Calculated properties

crednerite CuMnO2 by vdW-DF3-opt2 -> stiffness matrix element C33 376 GPa, stiffness matrix element C44 29.2 GPa, stiffness matrix element C66 39.8 GPa
rutile-type F2Fe by GGA-PBEsol -> stiffness matrix element C33 147 GPa, stiffness matrix element C44 102 GPa, stiffness matrix element C66 35.0 GPa; vs experimental value: C33 184 GPa (1.5 K)
α-Zr by SCAN -> stiffness matrix element C33 165 GPa, stiffness matrix element C44 29.7 GPa, stiffness matrix element C66 44.0 GPa; vs experimental value: C33 165 GPa (hcp, single crystal), C44 33.4 GPa (experimental value quoted from Landolt-Börnstein), C66 35.3 GPa (α, single crystal, 298 K)
CNb2Sn MAX phase by vdW-DF-cx -> stiffness matrix element C33 274 GPa, stiffness matrix element C44 110 GPa, stiffness matrix element C66 82.9 GPa
BiCuOSe in P4/nmm by BEEF-vdW -> stiffness matrix element C33 84.8 GPa, stiffness matrix element C44 19.4 GPa, stiffness matrix element C66 36.7 GPa
Cu12S13Sb4 in No. 217 by BLYP -> stiffness matrix element C33 66.5 GPa, stiffness matrix element C44 13.9 GPa, stiffness matrix element C66 13.9 GPa
orthorhombic Al2O12W3 by revPBE -> stiffness matrix element C33 136 GPa, stiffness matrix element C44 47.2 GPa, stiffness matrix element C66 36.8 GPa
B4Re in No. 194 by RPBE -> stiffness matrix element C33 979 GPa, stiffness matrix element C44 169 GPa, stiffness matrix element C66 216 GPa
D03 Fe3Ga by vdW-DF-cx -> stiffness matrix element C33 221 GPa, stiffness matrix element C44 149 GPa, stiffness matrix element C66 149 GPa
γ-CuI in F-43m by rVV10 -> stiffness matrix element C33 51.9 GPa, stiffness matrix element C44 20.1 GPa, stiffness matrix element C66 20.1 GPa; vs experimental value: C44 18.2 GPa (sphalerite)
orthorhombic CaZrO3 in Pnma by r²SCAN+D4 -> stiffness matrix element C33 271 GPa, stiffness matrix element C44 85.2 GPa, stiffness matrix element C66 97.3 GPa
zinc-blende GaP in F-43m by BLYP -> stiffness matrix element C33 113 GPa, stiffness matrix element C44 60.8 GPa, stiffness matrix element C66 60.8 GPa; vs experimental value: C44 70.5 GPa (single crystal, 298 K)
cubic BH4Rb in No. 216 by r²SCAN -> stiffness matrix element C33 35.0 GPa, stiffness matrix element C44 5.9 GPa, stiffness matrix element C66 5.9 GPa
α-Ca by rev-vdW-DF2 -> stiffness matrix element C33 22.3 GPa, stiffness matrix element C44 11.5 GPa, stiffness matrix element C66 11.5 GPa; vs experimental value: C44 14 GPa (single crystal)
tetragonal AgGaS2 by vdW-DF3-opt2 -> stiffness matrix element C33 75.8 GPa, stiffness matrix element C44 20.5 GPa, stiffness matrix element C66 32.1 GPa; vs experimental value: C33 75.8 GPa (tetragonal, single crystal, 298 K), C44 24.1 GPa (tetragonal, single crystal, 298 K), C66 30.8 GPa (tetragonal, single crystal, 298 K)
alpha-NbO2 in I41/a by HSEsol -> stiffness matrix element C33 436 GPa, stiffness matrix element C44 95.0 GPa, stiffness matrix element C66 59.5 GPa; vs experimental value: C33 388 GPa (295 K, ultrasonic velocities), C44 94 GPa (low-temperature phase (distorted rutile), at low temperature), C66 57 GPa (295 K, ultrasonic velocities)
permingeatite (Cu3SbSe4) by r²SCAN -> stiffness matrix element C33 85.2 GPa, stiffness matrix element C66 31.4 GPa
L12 ZrRh3 in Pm-3m by r²SCAN0 -> stiffness matrix element C33 392 GPa, stiffness matrix element C44 172 GPa, stiffness matrix element C66 172 GPa
L12 Al3Sc in No. 221 by AM05 -> stiffness matrix element C33 192 GPa, stiffness matrix element C44 79.6 GPa, stiffness matrix element C66 79.6 GPa
zinc-blende GaAs in F-43m by vdW-DF-cx -> stiffness matrix element C33 106 GPa, stiffness matrix element C44 54.6 GPa, stiffness matrix element C66 54.6 GPa; vs experimental value: C44 59.8 GPa (300 K)
δ-Ni2Si by GGA-PBEsol -> stiffness matrix element C33 359 GPa, stiffness matrix element C44 61.2 GPa, stiffness matrix element C66 72.1 GPa
FeTi in No. 221 by BEEF-vdW -> stiffness matrix element C33 380 GPa, stiffness matrix element C44 78.7 GPa, stiffness matrix element C66 78.7 GPa; vs experimental value: C44 74.9 GPa (B2 (CsCl type), ultrasonic resonance and velocity)
FeAl2O4 in Fd-3m by HSE -> stiffness matrix element C33 274 GPa, stiffness matrix element C44 125 GPa, stiffness matrix element C66 125 GPa; vs experimental value: C44 133.5 GPa (hercynite, spinel, single crystal, 298 K)
spinel CdCr2Se4 by vdW-DF2 -> stiffness matrix element C33 76.4 GPa, stiffness matrix element C44 30.9 GPa, stiffness matrix element C66 30.9 GPa